Within r²SCAN, bracewellite (CrO2H) is found to have a volume per atom of 8 Å³/atom. Experimentally, CrO2H (Pmn21) has a volume of 7.82 Å³/atom (diffraction).
Within r²SCAN, NbOsK2O6 (space group Fm-3m) is found to have a volume per atom of 12 Å³/atom.
ZnPt2Co2 (space group I4/mmm) was studied in r²SCAN, where its volume per atom equals 13 Å³/atom.
Ni3Hf3Sb4 (space group R3m) was studied in r2SCAN+rVV10, where its volume per atom equals 21 Å³/atom.
Within HSE, LiSbO3 (space group C2/m) is found to have a volume per atom of 12 Å³/atom. Experiment gives LiSbO3 (Pnna) a volume of 10.78 Å³/atom (diffraction).
VB2 (space group R-3m) was studied in r²SCAN, where its volume per atom equals 8 Å³/atom. Experiment gives VB2 (P6/mmm) a volume of 7.82 Å³/atom (diffraction).
CoO2H (space group Pmn2_1) (without spin polarization) was studied in r²SCAN, where its volume per atom equals 7 Å³/atom. In experiments on CoO2H (P63/mmc), the volume is 7.77 Å³/atom (diffraction).
Within r²SCAN, Nb4N5 (space group I4/m) is found to have a volume per atom of 11 Å³/atom. As measured, it has a volume of 11.28 Å³/atom (diffraction).
InHo3O6 (space group R3) was studied in optB86b-vdW, where its volume per atom equals 14 Å³/atom.
Within r2SCAN+U+rVV10, CrPdF6 (space group P-1) is found to have a volume per atom of 12 Å³/atom.
Within r²SCAN, Ir2ScLiH6 (space group Fm-3m) is found to have a volume per atom of 9 Å³/atom.
Tc2ThO6 (space group R32) was studied in r²SCAN, where its volume per atom equals 13 Å³/atom.